First-principles data

ordered GaTe0.5Se0.5 [Cm, #8], free-standing 2D crystal, 2 layers thick; PBE0@PBE (remark: doubtful); ionization potential (IP): 6.03 eV
ordered Cd0.75Zn0.25O [C2/m, #12], (010) face, 6.6 Å thick layer; DFT (PBE); ionization potential (IP): 5.02 eV
β-GaAlO3, (100) face, 11.8 Å thick layer; DFT-LDA; ionization potential (IP): 7.47 eV
Pt3SSe5 [Cm], sheet, 1 layer; optB86b-vdW (remark: doubtful); ionization potential (IP): 5.99 eV
ZnS, (10-10) film, about 13 Å thick, with O for the outermost S; DFT (PBEsol); ionization potential (IP): 5.67 eV
Sc4O3Se2S [C2, #5], (100) face, 17.5 Å thick layer; DFT-LDA (remark: doubtful: the cells may differ in a second way, such as a distortion that only some of them made, so their differences needn't come from the stated change); ionization potential (IP): 4.59 eV
Ga4P2AsSb [R3m, #160], (11-20) face, 4.1 Å thick layer; DFT (PBE); ionization potential (IP): 5.29 eV
CaBe2CS [P3m1], (11-20) surface, 3.4 Å film; HSE06@PBE; ionization potential (IP): 3.27 eV
CdTe, (110) face, 9.2 Å thick layer; DFT (PBE); ionization potential (IP): 5.24 eV [experiment: ionisation energy 5.78 eV ((110) face)]
zinc-blende InSb [F-43m], (110) surface, 9.2 Å film; r2SCAN meta-GGA; ionization potential (IP): 4.79 eV [experiment: ionisation energy 4.77 eV (single crystal, (110) face, photoelectric threshold)]
InSb2Se4Br, free-standing 2D crystal; DFT (PBEsol); ionization potential (IP): 5.62 eV
Ge-III, (001) face, 9.0 Å film with H-terminated surfaces; HSE06 hybrid DFT; ionization potential (IP): 5.44 eV
α-cristobalite SiO2 [P41212, #92], (001) face, 10.6 Å thick layer; r2SCAN meta-GGA; ionization potential (IP): 8.36 eV [experiment: SiO2 (amorphous): ionisation energy 9.4 eV]
TaNbMo2O11 [R3m], sheet, 1 layer; PBE+D3(BJ) (remark: doubtful); ionization potential (IP): 8.74 eV
ordered Mo0.5W0.5Te2 [C2/m, #12], free-standing 2D crystal, 2 layers thick; DFT-LDA; ionization potential (IP): 5.06 eV
Cd2AsCl [P3m1, #156], (11-20) face, 9.0 Å thick layer; DFT-LDA; ionization potential (IP): 5.40 eV
Ta2O5 [Pmmn, #59], (010) face, 13.1 Å thick layer; DFT (PBE); ionization potential (IP): 5.60 eV
chalcopyrite MgSiN2 [I-42d], (110) surface, 4.9 Å film; HSE06@PBE; ionization potential (IP): 5.91 eV
monoclinic Cu2GeS3, (010) face, 11.3 Å thick layer; DFT (PBE); ionization potential (IP): 5.04 eV
Cd2HgCl6 [C2/m, #12], free-standing 2D crystal, 2 layers thick; PBEsol+D3(BJ); ionization potential (IP): 7.68 eV
ordered Ga0.8Al0.2P [R3m, #160], (11-20) face, 7.6 Å thick layer; DFT-LDA; ionization potential (IP): 5.59 eV
ordered Ga0.6Al0.4Sb [R3m, #160], (11-20) face, 4.4 Å thick layer; DFT-LDA; ionization potential (IP): 5.13 eV
ordered Hf0.5Zr0.5O2 [P21/m, #11], (010) face, 3.6 Å thick layer; DFT (PBEsol); ionization potential (IP): 6.14 eV
tetragonal LaVO4 [I41/amd, #141], (100) face, 7.5 Å thick layer; DFT (PBEsol); ionization potential (IP): 7.03 eV